Calculated properties

With r2SCAN, we obtain for Ta2MnOs [P4/mmm] an average volume per atom of 15.1 Å^3/atom.
Calculations on tetragonal Rb$_{2}$CdGeSe$_{4}$ [I$\bar{4}$, no. 82] (+3% shear strain between [100] and [001]) with r2SCAN yield a conduction-band effective mass of 0.33 m₀.
With PBEsol, we obtain for a freestanding sheet of ZrO$_{2}$ an IP of 7.90 eV.
With PBEsol, we obtain for tetragonal CuIn$_{3}$As$_{2}$S$_{2}$ [P$\bar{4}$m2, no. 115] a lowest ω$_{opt}$(Γ) (< 0 if imaginary) of 40.87 cm-1.
Calculations on wurtzite LiBr [P6$_{3}$mc, no. 186] with optB88-vdW yield a direction-averaged hole mass m$_{h}$ (harmonic mean) of 1.148 m₀.
Calculations on tetragonal Mn$_{2}$SnSe$_{4}$ [I$\bar{4}$2m, no. 121] (on the lattice of Mn2GeSe4) with PBEsol yield a calculated band gap of 0.54 eV.
Calculations on CdPb2ZnO4 [Imm2] (at 5 GPa) with PBEsol (remark: doubtful) yield a direction-averaged hole mass m$_{h}$ (harmonic mean) of 0.630 m₀.
With HSE12s, we obtain for rhombohedral K$_{2}$TeI$_{6}$ [R$\bar{3}$, no. 148] a calculated band gap of 2.22 eV. Experimentally, K2TeI6 (P21/c) has an optical gap of 1.38 eV (optical).
With SevenNet-l3i5 (machine-learned potential), we obtain for trigonal Pr$_{2}$O$_{2}$S [P$\bar{3}$m1, no. 164] (+0.5% biaxial strain in the (11-20) plane) an average volume per atom of 19.4 Å^3/atom.
Calculations on monoclinic C$_{5}$H$_{5}$NO$_{3}$S [P2$_{1}$/c, no. 14] (at 6 GPa) with vdW-DF-C09 yield a conduction-band effective mass of 1.64 m₀.
With HSE06, we obtain for monoclinic Sr$_{2}$AgMg [P2$_{1}$/m, no. 11] a formation energy from the elements of -0.14 eV atom⁻¹.
Calculations on tetragonal Co$_{2}$PdFe$_{4}$ [I4mm, no. 107] (+1.6% biaxial strain in the (110) plane) with PBEsol yield a calculated band gap of 0.00 eV.
Calculations on WCr2PtC [P4/mmm] (-0.5% biaxial strain in the (001) plane) with PBEsol yield a near-Fermi-level density of states (DOS, window half-width ≈ 0.4 eV) of 0.923 states/eV per atom, a largest local spin magnetic moment μ$_{spin}$ of 0.594 Bohr magnetons, a strain energy per atom of 1.167 meV per atom and an average of the two in-plane principal stresses (tension taken as positive) of -3.240 GPa.
With DD-r²SCANH, we obtain for skippenite (Bi2Se2Te) [R-3m] a calculated lowest direct band-gap energy E$_{dir}$ of 1.296 eV. In experiments on Bi2Se2Te (alloy, R-3m), the band gap is 0.25 eV (ARPES at 10-80 K).
Calculations on trigonal CsKSn$_{2}$As$_{2}$ [P3m1, no. 156] with WC yield a direction-averaged hole mass m$_{h}$ (harmonic mean) of 0.277 m₀.
Calculations on monoclinic In$_{2}$PdHg$_{2}$Cl$_{8}$ [C2/m, no. 12] with r²SCAN+rVV10 yield an In-site bond length averaged over the 10 nearest neighbours of 3.359 Å.